First-principles data

Q: What does revPBE+D3(BJ) give for PbGePAs [No. 8] (remark: doubtful)?
A: The average DOS within approximately ±0.4 eV of the Fermi level is 0.393 states/eV per atom.

Task: estimate the LDA result for Ti2CdZnC2Se2 [No. 25] (1/1 superlattice).
Answer: average DOS within approximately ±0.4 eV of the Fermi level 0.174 states/eV per atom

Q: What does r²SCAN give for AgAuNb2Sc2 [No. 8] (remark: doubtful: it includes the strain energy of another functional's geometry)?
A: The E_form is -0.12 eV/atom.

Q: What does PBE+D3(BJ) give for a two-dimensional structure of BiSbTe3 (2L, parallel, top-layer Te over bottom-layer Sb)?
A: The interlayer binding energy of the bilayer is 0.392 J m⁻².

Task: estimate the PBE+D3(BJ) result for a two-dimensional structure of platinum disulphide.
Answer: IP 6.34 eV

Q: What does SevenNet-0 (machine-learned potential) give for MgCdZn2O4 [P3m1] (2 + 2 superlattice)?
A: The cell volume per atom is 13.4 Å³ per atom.

Task: estimate the rSCAN result for a sheet of Ga2SeS (remark: doubtful: it includes the strain energy of another functional's geometry).
Answer: E_form -0.73 eV/atom

Task: estimate the rev-vdW-DF2 result for a sheet of GaS (two layers, turned 180°, S over a hollow).
Answer: E_vac − E_CBM 4.08 eV

Q: What does LAK give for fcc titanium?
A: The average DOS within approximately ±0.4 eV of the Fermi level is 1.517 states/eV per atom, the direction-averaged Drude plasma frequency is 5.104 eV and the ⟨ρλ⟩ (orientational average) is 6.950 10⁻¹⁶ Ω m².
As measured, Ti (P63/mmc) has a plasma energy of 2.52 eV (Drude fit by eye to infrared optical constants).

Task: estimate the PBE+D3(BJ) result for a sheet of InGaSeTe (two layers, parallel, Se over Te) (remark: doubtful: the gap is so narrow that the bands may be crossed or inverted).
Answer: calculated lowest direct band-gap energy E_dir 0.140 eV

Task: estimate the PBEsol result for tungsten digermanide [No. 139].
Answer: average DOS within approximately ±0.4 eV of the Fermi level 0.258 states/eV per atom

Q: What does LDA give for a two-dimensional structure of Cr2Se2Te (double layer, no relative rotation, tellurium above deeper-lying selenium)?
A: The maximum atom-resolved spin moment is 3.128 Bohr magnetons and the interlayer binding energy of the bilayer is 0.387 J m⁻².